PBE0@PBE predicts that the (001) surface of pyrite-type CdSe2 in Pa-3 (10.1 Å film) has an ionization potential of 5.8 eV.

vdW-DF gives the (010) surface of CdAl2SnSb4 in Cm (9.0 Å film) an ionization potential of 4.7 eV.

PBE+D3 gives a (001)-oriented cubic Na3PS4 surface (17.3 Å thick film) an ionization potential of 5.8 eV.

LDA predicts that a slab cut parallel to the (110) plane of GaSb (approx. thickness 9 Å, Bi instead of the outermost Sb) has an ionization potential of 4.3 eV.

HSE06 gives a (11-20)-oriented Hg3SSeTe surface in #156 (4.5 Å thick film) an ionization potential of 5.9 eV.

PBEsol predicts that a (11-20)-oriented Cd2PI surface in #160 (4.3 Å thick film) has an ionization potential of 5.7 eV.

PBE+D3 gives a (10-10)-oriented 4H-SiC surface (H-capped slab of thickness 8.0 Å) an ionization potential of 5.0 eV.

PBE+D3(BJ) predicts that an atomically thin sheet of BiSb3Se4Te2 in #6 (thickness of 2 layers) has an ionization potential of 5.2 eV.

r2SCAN predicts that a (11-20)-oriented Al2InN2P surface in #156 (6.9 Å thick film) has an ionization potential of 5.1 eV.

PBEsol gives a (110) film of GaN (about 11 Å thick, with B for the outermost Ga) an ionization potential of 6.3 eV.

r2SCAN predicts that the (010) surface of YScO3 in P21/m (5.6 Å film) has an ionization potential of 4.7 eV.

PBE+D3(BJ) gives an atomically thin sheet of Ge5SiP6 in #8 (1 layer thick) an ionization potential of 5.7 eV.

rev-vdW-DF2 predicts that a (010)-oriented Al2Ga3AsSb4 surface in #8 (8.6 Å thick film) has an ionization potential of 4.7 eV.

PBE gives a (110)-oriented chalcopyrite MgSiAs2 surface (8.4 Å thick film) an ionization potential of 5.1 eV.

r2SCAN gives a (001) slab of TiO2(B) (12.4 Å thick film) an ionization potential of 7.2 eV. Experimentally, TiO2 (P42/mnm) has an ionisation energy of 7.36 eV (single crystal, (001) face, photoelectron spectroscopy).

PBEsol gives the (100) surface of Sr2Ca2Bi2O in Imm2 (4.8 Å film) an ionization potential of 2.6 eV.